DFT results

Q: What does B3LYP+SOC give for ZrMnCoGe in F-43m (-3% biaxial strain in the (001) plane)?
A: The volume is 13.4 Å³ per atom.

Task: estimate the PET-OMat-S (machine-learned potential) result for Rh<sub>2</sub>CuAl<sub>9</sub> in No. 164.
Answer: volume 14.7 Å³ per atom

Task: estimate the rMS-RPBEl result for Cs<sub>2</sub>Ag<sub>2</sub>TiSe<sub>4</sub> in No. 21.
Answer: volume 33.1 Å³ per atom

Q: What does DFT-r2SCAN give for Ca<sub>2</sub>Sn<sub>3</sub>Zn in No. 1?
A: The volume is 26.1 Å³ per atom.

Q: What does SG4 give for Cu<sub>2</sub>CdGeTeSSe<sub>2</sub> in No. 8?
A: The volume is 22.9 Å³ per atom.

Task: estimate the DFT-HSE06 result for Ga<sub>3</sub>Al<sub>2</sub>N<sub>4</sub>P in No. 8.
Answer: volume 12.4 Å³ per atom

Task: estimate the MACE-MPA-0 (machine-learned potential) result for YPt<sub>2</sub>Zn<sub>3</sub> in No. 65.
Answer: volume 17.4 Å³ per atom

Q: What does r2SCAN+D3(BJ)-ATM give for CB4Cl6O in R3m?
A: The volume is 21.5 Å³ per atom.
Measurements on it find a volume of 22.69 Å³/atom (292 K, diffraction).

Task: estimate the DFT-HSE06 result for Ba<sub>2</sub>MnTeO<sub>6</sub> in No. 225 (+1.5% equibiaxial strain in (001)) (remark: not the ground state).
Answer: volume 14.1 Å³ per atom
Experiment gives unstrained Ba2MnTeO6 (Fm-3m) a volume of 13.82 Å³/atom (2 K, diffraction).

Task: estimate the DFT-r2SCAN result for Cd<sub>4</sub>Zn<sub>3</sub>S<sub>6</sub>Se in No. 160.
Answer: volume 23.2 Å³ per atom

Task: estimate the PET-OMAD-S (machine-learned potential) result for Hf<sub>6</sub>CNO in No. 149 (uniaxial strain ε = -4.5% along [1-100]).
Answer: volume 14.8 Å³ per atom

Q: What does PET-OMat-S (machine-learned potential) give for CsRbLi<sub>4</sub>BiSb in No. 25?
A: The volume is 32.2 Å³ per atom.

Task: estimate the DFT-r2SCAN result for ScAgS2 in P-3m1.
Answer: volume 19.3 Å³ per atom

Q: What does BEEF-vdW give for ZrTiOSe in P-6m2?
A: The volume is 15.1 Å³ per atom.

Q: What does rigid-ion Morse (force field) give for MgNiO<sub>2</sub> in No. 141 (-1% equibiaxial strain in (001)) (remark: not the ground state)?
A: The volume is 9.2 Å³ per atom.

Task: estimate the OFR2 result for ordered W<sub>0.5</sub>Mo<sub>0.5</sub>GeSi in No. 38.
Answer: volume 14.1 Å³ per atom

Task: estimate the PBEsol+D3(BJ) result for zincblende MgSe (+0.75% equibiaxial strain in (111)).
Answer: volume 25.5 Å³ per atom

Task: estimate the PET-OMAD-S (machine-learned potential) result for ordered Cd<sub>0.75</sub>Zn<sub>0.25</sub>S<sub>0.75</sub>Te<sub>0.25</sub> in No. 160.
Answer: volume 25.4 Å³ per atom

Task: estimate the PET-OMat-S (machine-learned potential) result for Li<sub>7</sub>O<sub>2</sub>I<sub>3</sub> in No. 139.
Answer: volume 17.5 Å³ per atom

Q: What does SCAN+rVV10 give for RbH<sub>2</sub>I in No. 59?
A: The volume is 26.9 Å³ per atom.

Q: What does PET-OMat-S (machine-learned potential) give for Fe<sub>7</sub>CoN<sub>2</sub> in No. 139?
A: The volume is 10.7 Å³ per atom.

Task: estimate the MACE-MPA-0 (machine-learned potential) result for La4IrIn3 in Pmm2 (remark: doubtful: it relaxed to a cell whose proportions differ from the given one's by over 8%).
Answer: volume 30.4 Å³ per atom

Task: estimate the PET-OMAD-S (machine-learned potential) result for CaMgSb in I4/mmm.
Answer: volume 25.9 Å³ per atom

Task: estimate the r2SCAN50 result for ordered Si<sub>0.25</sub>Ge<sub>0.75</sub>O<sub>2</sub> in No. 81 (+1.2% equibiaxial strain in (001)).
Answer: volume 16.1 Å³ per atom